BaCu2Se2 in I4/mmm by r2SCANh -> cell volume per atom 21.6 Å³/atom [experiment: volume = 21.52 Å³/atom (diffraction)]
Li2HfO3 (lithium hafnate) in C2/c by r2SCAN0 -> cell volume per atom 9.8 Å³/atom
chalcopyrite BeSiP2 by PBE -> cell volume per atom 16.8 Å³/atom
IrS2 (iridium disulfide) in P-3m1 by r2SCAN -> cell volume per atom 17.6 Å³/atom [experiment: IrS2 (Pnma): volume = 16.54 Å³/atom (diffraction)]
Hg4OF2 in Cc by r2SCAN+rVV10 -> cell volume per atom 18.7 Å³/atom
MnRuO4 in I4_1md by r2SCAN -> cell volume per atom 9.9 Å³/atom
Fe8Si3O16 in P1 by r2SCAN+U -> cell volume per atom 10.3 Å³/atom
SrAg2GeSe4 in I222 by HSEsol -> cell volume per atom 24.9 Å³/atom
Li2CaH4 in Cm by r2SCAN -> cell volume per atom 10.5 Å³/atom
Ba2NH (barium nitride hydride) in P-3m1 by r2SCAN+rVV10 -> cell volume per atom 22.5 Å³/atom [experiment: Ba2NH (R-3m): volume = 23.97 Å³/atom (293 K, diffraction)]
GdAsO4 (gadolinium arsenate) in Cmcm by PBE -> cell volume per atom 15.6 Å³/atom
Na2Ni3S4 in Immm by r2SCAN -> cell volume per atom 16.4 Å³/atom
Ta3WC3 in P4/nmm by r2SCAN -> cell volume per atom 11.9 Å³/atom
NiFe5O6F2 in R-3m by r2SCAN -> cell volume per atom 10.8 Å³/atom
CaCu2F8 in I422 by r2SCAN -> cell volume per atom 13.2 Å³/atom
KCaAu2P2 in P-3m1 by r2SCAN -> cell volume per atom 23.1 Å³/atom
Cs2MnCl5 in Pnma by r2SCAN+U -> cell volume per atom 30.6 Å³/atom
Ba2ZnS3 in Pnma by r2SCAN+rVV10 -> cell volume per atom 26.4 Å³/atom [experiment: volume = 26.74 Å³/atom (diffraction)]
TaMo2C2 in R-3m by r2SCAN -> cell volume per atom 11.9 Å³/atom
Sm2Zn6As7 in R-3m by r2SCAN -> cell volume per atom 22.3 Å³/atom
PbS (lead sulfide) in Cmcm by r2SCANh -> cell volume per atom 26.6 Å³/atom [experiment: PbS (Fm-3m): volume = 26.15 Å³/atom (diffraction)]
RbAuSe in Cmcm by HSE06 -> cell volume per atom 34.5 Å³/atom [experiment: volume = 31.76 Å³/atom (diffraction)]
Li5CuO4 in C2/m by r2SCAN -> cell volume per atom 9.5 Å³/atom
KAlTiO4 in I-4 by r2SCAN -> cell volume per atom 17.4 Å³/atom